With PBEsol, we obtain for Cu2CoSn (No. 225) (at 4 GPa) a total magnetic moment per atom of 0.18 Bohr magnetons per atom.
With PBEsol, we obtain for Ba2Mn2Sb2O (No. 194) a total magnetic moment per atom of 1.37 Bohr magnetons per atom.
With vdW-DF-C09, we obtain for MnP-type iron monophosphide (+3% biaxial strain in the (010) plane, other dimensions held) a total magnetic moment per atom of 0.00 Bohr magnetons per atom.
As measured, unstrained Ni (fcc, Fm-3m) has a saturation moment per atom of 0.606 μB (0 K). Calculations on Ni (Fm-3m) (-1.5% biaxial strain in the (001) plane) with WC yield a total magnetic moment per atom of 0.65 Bohr magnetons per atom.
Measurements on unstrained SrCoO3 (cubic perovskite, Pm-3m) find a saturation moment per atom of 0.5 μB. Calculations on SrCoO3 (Pm-3m) (on the lattice of SrSnO3) with PBEsol yield a total magnetic moment per atom of 0.65 Bohr magnetons per atom.
Calculations on V2TaNbO8 (Imm2) (spins ferromagnetic) with r2SCAN yield a total magnetic moment per atom of 0.33 Bohr magnetons per atom.
With PBEsol, we obtain for Mn2SeTe (No. 10) a total magnetic moment per atom of 0.00 Bohr magnetons per atom.
With r2SCAN, we obtain for Li2CoCuO4 (I-4m2) a total magnetic moment per atom of 0.30 Bohr magnetons per atom.
With PBEsol, we obtain for Fe4Pd (No. 166) a total magnetic moment per atom of 2.24 Bohr magnetons per atom.
Calculations on LaMnCu5 (Pnma) with PBE yield a total magnetic moment per atom of 0.59 Bohr magnetons per atom.
Calculations on BaPbFeBiO6 (No. 216) (spins ferromagnetic) with LDA yield a total magnetic moment per atom of 0.30 Bohr magnetons per atom.
With LDA, we obtain for TiMo2ReS8 (P3m1) (on the lattice of ZrMo2ReS8) a total magnetic moment per atom of 0.00 Bohr magnetons per atom.